Simulation summary

[rVV10] Ga8TeSe6S in P3m1, neutral Se vacancy (site 5 of 6), 48-atom cell: calculated widest gap near the Fermi level = 0.245 eV, calculated gap between filled and empty levels = 0.245 eV
[GGA-PBEsol] melilite-type MgBa₂Si₂O₇: calculated widest gap near the Fermi level = 4.603 eV, calculated gap between filled and empty levels = 4.603 eV [lab value: MgBa2Si2O7 (phase not stated): band gap 7.44 eV (approximate, host of Eu-doped phosphor, photoluminescence excitation)]
[GW (G0W0 from r2SCAN)] InNH5OF4 in P-1, neutral F vacancy (site 1 of 4), 24-atom cell: calculated widest gap near the Fermi level = 3.142 eV, calculated gap between filled and empty levels = 2.727 eV
[DFT-LDA] MgCa₂Se₃ in Immm: calculated widest gap near the Fermi level = 2.117 eV, calculated gap between filled and empty levels = 2.117 eV
[HSE06 hybrid DFT] kesterite-type ZnCu₂GeS₄, Si substituting for Zn, 1 of 5 replaced: calculated widest gap near the Fermi level = 1.358 eV, calculated gap between filled and empty levels = 0.000 eV [lab value: undoped ZnCu2GeS4 (I-4): band gap 2.25 eV (single crystal, spectroscopic ellipsometry at room temperature)]
[HSE06+D3(BJ)] γ-InSe in R3m, Ta substituting for Se (site 2 of 2), 1 in 14: calculated widest gap near the Fermi level = 0.670 eV, calculated gap between filled and empty levels = 0.314 eV, net spin moment of the cell = 1 μB, largest spin moment on one atom = 0.633 μB [lab value: undoped InSe (R3m): band gap 1.35 eV (at an unstated temperature, from exciton peaks in transmission)]
[r2SCAN meta-GGA] NiCN₂ in Cmcm, neutral Ni vacancy, simulation box of 32 atoms: calculated widest gap near the Fermi level = 0.694 eV, calculated gap between filled and empty levels = 0.000 eV
[r2SCAN meta-GGA] Al₃In₅P₈ in Cm, neutral interstitial Cu atom, simulation box of 32 atoms: calculated widest gap near the Fermi level = 0.656 eV, calculated gap between filled and empty levels = 0.000 eV
[HSE06+D3(BJ)] Mo₅S₃Se₇ in Cm, neutral interstitial Se, simulation box of 45 atoms: calculated widest gap near the Fermi level = 1.425 eV, calculated gap between filled and empty levels = 1.425 eV
[GGA-PBEsol] stannite-type ZnCu₂SiTe₄: calculated widest gap near the Fermi level = 0.203 eV, calculated gap between filled and empty levels = 0.203 eV [lab value: band gap 1.47 eV (tetragonal)]
[GW (G0W0 from r2SCAN)] Ti₂HfGeO₈ in Pm, neutral antisite Hf on the Ti sublattice (site 1 of 2), simulation box of 24 atoms: calculated widest gap near the Fermi level = 5.792 eV, calculated gap between filled and empty levels = 5.792 eV
[SCAN] ZnCdSiGeAs₄ in I4̄: calculated widest gap near the Fermi level = 0.790 eV, calculated gap between filled and empty levels = 0.790 eV
[HSE06 hybrid DFT] tetragonal PdS, Hf substituting for Pd (site 3 of 3), 1 of 16 replaced: calculated widest gap near the Fermi level = 0.800 eV, calculated gap between filled and empty levels = 0.000 eV [lab value: undoped PdS (P42/m): band gap 1.6 eV]
[HSE06 hybrid DFT] Zn₇S₆Te in Cm: calculated widest gap near the Fermi level = 2.012 eV, calculated gap between filled and empty levels = 2.012 eV
[HISS] Al₄GaInAs₆ in Cm: calculated widest gap near the Fermi level = 2.219 eV, calculated gap between filled and empty levels = 2.219 eV
[HSE06 hybrid DFT] Ga₂In₆TeSe₇, neutral antisite Ga on the Se sublattice (site 4 of 7) in a sheet, simulation box of 32 atoms (remark: doubtful): calculated widest gap near the Fermi level = 0.866 eV
[HSE06 hybrid DFT] SnMn₄O₈ in C2/m, neutral Mn vacancy (4-fold site), simulation box of 26 atoms (remark: not the ground state): calculated widest gap near the Fermi level = 0.771 eV, calculated gap between filled and empty levels = 0.347 eV, net spin moment of the cell = 25 μB, largest spin moment on one atom = 4.104 μB
[GGA-PBEsol] CsHSe in P1̄, neutral Se vacancy, simulation box of 36 atoms: calculated widest gap near the Fermi level = 2.308 eV, calculated gap between filled and empty levels = 2.308 eV
[HSE06 hybrid DFT] stannite-type SnCdCu₂Te₄, Ti substituting for Cd, 1 of 4 replaced: calculated widest gap near the Fermi level = 0.238 eV, calculated gap between filled and empty levels = 0.000 eV
[r2SCAN+D3(BJ)-ATM] Tl₃OAt in P6₃/mmc, neutral At vacancy, simulation box of 30 atoms: calculated widest gap near the Fermi level = 1.474 eV, calculated gap between filled and empty levels = 0.000 eV
[r2SCAN meta-GGA] Ba2ZnSe3 in Pnma, neutral Se interstitial, 48-atom cell: calculated widest gap near the Fermi level = 1.575 eV, calculated gap between filled and empty levels = 1.575 eV
[HISS] LiAc2FeO6 in Fm-3m, neutral Li-on-Fe antisite, 40-atom cell (remark: not the ground state; doubtful): calculated widest gap near the Fermi level = 1.179 eV
[MS0] Au₃RbSi in R3, As substituting for Si, 1 of 7 replaced: calculated widest gap near the Fermi level = 0.277 eV, calculated gap between filled and empty levels = 0.000 eV
[HSE06 hybrid DFT] Zn₅HgSe₃Te₃ in P3m1, neutral antisite Se on the Zn sublattice (site 3 of 5), simulation box of 36 atoms: calculated widest gap near the Fermi level = 1.083 eV, calculated gap between filled and empty levels = 1.083 eV
[DSH] CuSiO₃ in Pmma, Te substituting for Cu, 1 of 8 replaced (remark: not the ground state; doubtful): calculated widest gap near the Fermi level = 3.208 eV [lab value: undoped CuSiO3 (dehydrated dioptase, R-3): band gap 3.52 eV (powder, 300 K, UV-VIS reflectance)]
[GAM] Ta₂Sr₃O₈ in R3̄m, neutral O vacancy (2-fold site), simulation box of 52 atoms: calculated widest gap near the Fermi level = 2.378 eV, calculated gap between filled and empty levels = 2.045 eV
[r2SCAN meta-GGA] RbTe in Pbam, Ba substituting for Rb, 1 of 16 replaced (remark: doubtful: the cells may be in different spin or electronic states, so their differences needn't come from the stated change): calculated widest gap near the Fermi level = 0.833 eV
[r2SCANh] K2NiF4-type Ca2SiO4 in I4/mmm, V substituting for Si, 1 in 9: calculated widest gap near the Fermi level = 2.255 eV, calculated gap between filled and empty levels = 2.255 eV, net spin moment of the cell = 1 μB, largest spin moment on one atom = 0.831 μB
[PBEsol0] stannite-type HgCu₂SiTe₄, Cl substituting for Te, 1 of 16 replaced: calculated widest gap near the Fermi level = 1.066 eV, calculated gap between filled and empty levels = 1.066 eV, net spin moment of the cell = 1 μB, largest spin moment on one atom = 0.309 μB
[GGA-PBEsol] SnHfZn₄O₈ in P2/m, N substituting for O (next to 2 Sn and 2 Zn), 1 of 16 replaced: calculated widest gap near the Fermi level = 1.432 eV, calculated gap between filled and empty levels = 0.000 eV
[r2SCANh] Hg5O4Cl2 in Ibam, S substituting for O, 1 in 16: calculated widest gap near the Fermi level = 1.349 eV, calculated gap between filled and empty levels = 1.349 eV
[r2SCAN+rVV10] Bi₅SbS₄Te₅ in Cm: calculated widest gap near the Fermi level = 0.915 eV, calculated gap between filled and empty levels = 0.915 eV